DFT results

When ZnSnO2 (space group Imma) is calculated with PET-OMat-S (machine-learned potential), the volume is 19 A^3/atom.
We ran DFT (PBEsol) on WFe2Al (space group Fm-3m) (remark: not the ground state) and found that its volume is 12 A^3/atom.
We ran PET-OMat-S (machine-learned potential) on ordered Ga0.75Al0.25Sb (space group R3m) (uniaxial [0001] strain of -2%) and found that its volume is 30 A^3/atom.
When NbSiC2 (space group P3m1) (uniaxial [0001] strain of -2.4%) is calculated with r2SCAN meta-GGA, the volume is 12 A^3/atom.
When ordered WS1.25Te0.75 (space group P3m1) (uniaxial [1-100] strain of +2%) is calculated with vdW-DF-cx, the volume is 20 A^3/atom.
When cubic SrSnO3 (uniaxial [111] strain of +1%) is calculated with DFT (PBE), the volume is 14 A^3/atom. As measured, unstrained SrSnO3 (Pnma) has a volume of 13.13 Å³/atom (diffraction).
We ran DFT (PBE) on CdZnTe2 (space group P3m1) (at 1.5 GPa) and found that its volume is 32 A^3/atom.
We ran revPBE+D3 on MgZnO2 (space group R3m) (-1.2% biaxial strain in the (0001) plane) and found that its volume is 12 A^3/atom.
When PrFeS3 (space group Pm-3m) is calculated with PET-OMat-S (machine-learned potential), the volume is 19 A^3/atom.
When NiMoAl10 (space group P312) (ε_biax = -0.5% in the (0001) plane) is calculated with AM05, the volume is 15 A^3/atom.
We ran DFT (PBE) on Au4Cd (space group R-3m) and found that its volume is 18 A^3/atom.
When Nb2O5 (space group Pbam) is calculated with MACE-MPA-0 (machine-learned potential), the volume is 18 A^3/atom. As measured, Nb2O5 (C2/c) has a volume of 11.91 Å³/atom (diffraction).
When AlTaO4 (space group P-4m2) is calculated with PET-MAD-S 1.6 (machine-learned potential), the volume is 10 A^3/atom. Experimentally, AlTaO4 (C2/m) has a volume of 11.73 Å³/atom (diffraction).
When MgSnO2 (space group P4mm) is calculated with DFT-LDA, the volume is 17 A^3/atom.
We ran PET-OMAD-S (machine-learned potential) on Ru3WO8 (space group R-3) (ε_biax = +2.4% in the (0001) plane) and found that its volume is 10 A^3/atom.
When TaGeSi (space group I4mm) is calculated with DFT (PBE), the volume is 16 A^3/atom.